Simulation summary

| Crystal | Space group | System | Theory | Remark | Result | observed |
|---|---|---|---|---|---|---|
| Zr6C3N | C2, No. 5 | - | AM05 | - | D(E) averaged from about 0.4 eV below to about 0.4 eV above EF 0.475 states/eV per atom | - |
| red lead (Pb3O4) | Pbam, No. 55 | Tl(Pb) center (site 1 of 2), dopant: Tl, 16.7% | r²SCAN | doubtful | unit-cell parameter a 6.717 Å; unit-cell edge length b 10.06 Å | - |
| Bi2AuCa(101) | P4/nmm, No. 129 | 12.6 Å thick layer | r²SCAN+SOC | - | surface formation energy 0.41 J/m² | - |
| Mo2Ta | Fd-3m, No. 227 | - | PET-OMAD-S (machine-learned potential) | - | formation energy per atom 0.01 eV atom⁻¹ | - |
| Ca2Mg3Zn | R-3m | Sn substituting for Zn, 1 in 4 | DFT-LDA | doubtful: it includes the strain energy of another functional's geometry | energy of substitution -1.39 eV | - |
| lutetium tantalate (LuTaO4) | P2/c, No. 13 | Ir(Lu) center, on 1 of 4 sublattice sites | r²SCAN | - | energy of substitution 9.32 eV | - |
| MoTaSi2C4 | P3m1, No. 156 | - | GGA-PBEsol | - | C33 468.3 GPa; C44 39.97 GPa; Poisson's ratio from the Hill-averaged bulk and shear moduli 0.337; aggregate compressional wave velocity VP 6.994 km/s; polycrystalline shear wave velocity 3.468 km/s; Debye temperature from elastic wave velocities 510.4 K | - |
| wolframite-type nickel molybdate | P2/c, No. 13 | Zr(Ni) center, on 1 of 4 sublattice sites | HSE | not the ground state; doubtful | theoretical widest gap in the density of states around EF 1.647 eV; net spin magnetic moment per cell 4 Bohr magnetons; highest spin moment of any atom 1.700 Bohr magnetons | undoped NiMoO4 (P2/c): band gap = 1.7 eV (polycrystal, 295 K, optical reflectance edge) |
| GaInSe3 | P21/m, No. 11 | - | PET-OMAD-S+D3(BJ) (machine-learned potential) | - | incompressibility 32 GPa | - |
| Al2CuAg2(10-11) | R-3m, No. 166 | 9.9 Å thick layer | PET-OMat-S (machine-learned potential) | - | surface formation energy 0.90 J/m² | - |
| LaB4C4 | P-6m2 | - | optPBE-vdW | - | volume per atom 13.1 Å^3/atom | - |
| Pd8Pt4Ti3Zr | I4/mmm, No. 139 | - | GGA-PBEsol | - | formation energy per atom -0.80 eV atom⁻¹ | - |